Co11Si5 in Pm-3m, cubic
functional: HSE06 hybrid DFT
formation energy: -0.39 eV/atom

cubic BaMoO3
functional: GGA-PBEsol
bulk modulus B0: 198 GPa

KMgBiI6 in P312, trigonal, under an applied pressure of 3 GPa
functional: HSE06 hybrid DFT
mean atomic volume: 38.0 Å³ per atom

Ca3In2Ge4 in C2/m, monoclinic
functional: PET-OMAD-S (machine-learned potential)
shear modulus (VRH average): 25.36 GPa
VRH-averaged elastic modulus E: 64.79 GPa
Poisson's ratio νH in the Hill approximation: 0.277
longitudinal wave velocity of the polycrystalline aggregate: 4.065 km/s
polycrystalline transverse sound velocity: 2.257 km/s
elastic Debye temperature θD: 260.4 K

Te3As4 in R-3m, rhombohedral, +2.4% (0001) biaxial strain
functional: rev-vdW-DF2
mean atomic volume: 26.5 Å³ per atom

MnRh5Co2 in I4/mmm, tetragonal
functional: PBEsol+DMFT
largest paramagnetic-state d-shell local moment at long times: 3.032 Bohr magnetons
instantaneous d-shell moment (maximum over sites): 3.385 Bohr magnetons

HfAlGe in Cmcm, orthorhombic, -1.5% (001) biaxial strain
functional: GGA-PBEsol
N(E) within ~0.2 eV of EF: 0.432 states/eV per atom
strain energy Es: 4.055 meV/atom
mean in-plane stress (negative in compression): -2.329 GPa

FeCoPt in P63/mmc, hexagonal, under an applied pressure of 6 GPa
functional: r2SCAN meta-GGA
calculated bandgap: 0.00 eV

Nb2NiBi in P21/m, monoclinic, -0.5% (010) biaxial strain
functional: PBEsol+DMFT
largest paramagnetic-state d-shell local moment at long times: 0.136 Bohr magnetons
instantaneous d-shell moment (maximum over sites): 1.749 Bohr magnetons
quasiparticle mass enhancement 1/Z: 1.228

AgCuZnSnSe4 in P1, triclinic
functional: vdW-DF3-opt1
remark: doubtful: it includes the strain energy of another functional's geometry
energy relative to the ordered I-4 structure: -3.659 meV/atom

In6GaP6Sb in R3m
functional: PET-OMAD-S (machine-learned potential)
formation energy: -0.16 eV/atom

CaInSn in P63/mmc, hexagonal
functional: HSE06 hybrid DFT
N(E) within ~0.2 eV of EF: 0.305 states/eV per atom

RuCo5 in Cmmm
functional: GGA-PBEsol
formation energy: 0.12 eV/atom

Cu4InGaAl2S8 in Amm2, -2% uniaxial strain along [100]
functional: HSE06 hybrid DFT
calculated bandgap: 2.01 eV

MnFe2PdNi2 in Pmmm, orthorhombic
functional: GGA-PBEsol
remark: not the ground state
volumetric mass density: 9.271 g cm⁻³
average nearest-neighbour interatomic distance: 2.459 Å
a-axis length: 2.558 Å
b lattice parameter: 3.579 Å
c-axis lattice parameter: 7.639 Å
mean distance between the palladium site and the 12 closest atoms: 2.594 Å

BiAuF6 in Fm-3m, cubic
functional: r2SCAN meta-GGA
formation energy: -1.72 eV/atom

tetragonal CHN, under an applied pressure of 3 GPa
functional: PBEsol+D3
average electron effective mass: 1.50 m_e

LaPd4Zn in Cmmm, orthorhombic
functional: SevenNet-0 (machine-learned potential)
shear modulus (VRH average): 28.66 GPa
VRH-averaged elastic modulus E: 79.45 GPa
Poisson's ratio νH in the Hill approximation: 0.386
longitudinal wave velocity of the polycrystalline aggregate: 4.060 km/s
polycrystalline transverse sound velocity: 1.748 km/s
elastic Debye temperature θD: 222.0 K

Mn3Si in Fm-3m, cubic, uniaxial strain ∥ [111]: +1%, transverse dimensions constant
functional: DFT-LDA
N(E) within ~0.2 eV of EF: 1.222 states/eV per atom
mean carrier speed at the Fermi energy: 1.717 10⁵ m/s
degree of spin polarisation around EF: 47.02 %
largest on-site spin moment: 1.673 Bohr magnetons
strain energy Es: 1.426 meV/atom
longitudinal stress in uniaxial tension (+) or compression (−): 4.369 GPa
experimental value: unstrained Mn3Si (Heusler type, Fm-3m): ordered moment 2 μB (for Mn, Mn I site, approximate)

Fe5Ge7 in I4mm
functional: r2SCAN meta-GGA
remark: doubtful
magnetic moment per atom: 0.58 μ_B/atom

TaMo3S8 in Imm2, orthorhombic
functional: GFN1-xTB (tight binding)
remark: doubtful: it relaxed to a cell whose proportions differ from the given one's by over 8%
calculated bandgap: 0.00 eV

Pb3S2Se in P63/mmc, hexagonal
functional: DD-r2SCANH
calculated minimum direct band gap: 2.024 eV

ZrMnO4 in P21/c, monoclinic, under an applied pressure of 6 GPa
functional: LAK
magnetic moment per atom: 0.00 μ_B/atom

CdPb4Se5 in I4/mmm, tetragonal
functional: GFN1-xTB (tight binding)
mean atomic volume: 26.0 Å³ per atom

NbAu3Zn2 in P4/mmm
functional: r2SCAN meta-GGA
N(E) within ~0.2 eV of EF: 0.387 states/eV per atom

YSeS in Cm
functional: r2SCAN meta-GGA
harmonic mean of the directional hole effective masses: 0.865 m_e

wurtzite MgS
functional: DFT-LDA
formation energy: -1.60 eV/atom
experimental value: MgS (niningerite, Fm-3m): formation enthalpy -348 kJ/mol (298.15 K)

CdHg3Te4 in Pmn21, orthorhombic
functional: GAM
calculated bandgap: 0.00 eV

Ni2PdAl in P4/mmm, tetragonal, using the PdPt2Al cell parameters
functional: PBEsol+SOC
magnetic moment per atom: 0.17 μ_B/atom

C4H3BrN2 in P21/c, at 3 GPa
functional: r2SCAN+D4
mean atomic volume: 10.4 Å³ per atom
experimental value: C4H3BrN2 (P21/c) at ambient pressure: volume 12.61 Å³/atom (193 K, diffraction)

C6H14As4O4Te2 in P-1
functional: r2SCAN+D3(BJ)
volumetric mass density: 2.638 g cm⁻³
average nearest-neighbour interatomic distance: 1.405 Å
a-axis length: 5.972 Å
b lattice parameter: 7.812 Å
c-axis lattice parameter: 10.45 Å
mean distance between the arsenic site and the 2 closest atoms: 1.516 Å

Pb6CdSe7 in I4/mmm, tetragonal
functional: PET-OMat-S (machine-learned potential)
mean atomic volume: 29.2 Å³ per atom